Calculated properties

Ba2ScTiO6 [#225] by r²SCAN => bulk modulus 152 GPa
WRu2Zn [#225], under 10 GPa pressure by LAK => volume 14.0 Å³/atom
Hf2SnPtSe8 [#10] by HSE06+D3(BJ) => density of states within about 0.4 eV of the Fermi level 0.106 states/eV per atom
WZn2Ga [#123] by GGA-PBEsol => density of states within about 0.2 eV of the Fermi level 0.615 states/eV per atom, mean Fermi velocity 3.989 10⁵ m/s, shear modulus (Hill average) 55.49 GPa, Young's modulus (Hill average) 149.5 GPa, elastic constant C11 197.1 GPa, elastic constant C12 162.2 GPa
CdMg3STe3 [#160] by B1WC => calculated band gap 2.50 eV
K2CaMgAs2 [P-4m2] by HSE => volume 30.0 Å³/atom
PbGe9 [#160] by GFN1-xTB (tight binding) => volume 25.9 Å³/atom
AlGa3P2Sb2 [Pm] by HSE => volume 24.4 Å³/atom
ScAlCO [P63mc] by SCAN => volume 11.6 Å³/atom [expt.: ScAlCO (R-3m): volume = 11.55 Å³/atom (293 K, diffraction)]
LaLu2Ag [#99] by optPBE-vdW => density of states within about 0.4 eV of the Fermi level 1.357 states/eV per atom
CaSnS2 [#129], Pmn2₁ symmetry before optimization by vdW-DF3-opt2 => volume 23.7 Å³/atom
Au2TiAl [#123] by optB86b-vdW => calculated band gap 0.00 eV
Sr3Sc2Au2O5Se2 [I4/mmm] by DFT-LDA (remark: doubtful: it includes the strain energy of another functional's geometry) => formation energy -2.57 eV/atom
Li2CdSiSe3Te [Cm] by PET-OMat-S (machine-learned potential) => shear modulus (Hill average) 14.94 GPa, Young's modulus (Hill average) 38.82 GPa, Poisson's ratio (Hill average) 0.299, longitudinal speed of sound in a polycrystal 3.550 km/s, transverse speed of sound in a polycrystal 1.901 km/s, elastic Debye temperature 213.2 K
ordered PtIn0.5Ga0.5 [#123] by optPBE-vdW => lowest optical phonon at the zone centre (negative if imaginary) 33.89 cm⁻¹
In2AlGaN3Sb [Cm] by DFT-LDA (remark: doubtful: it includes the strain energy of another functional's geometry) => formation energy -0.24 eV/atom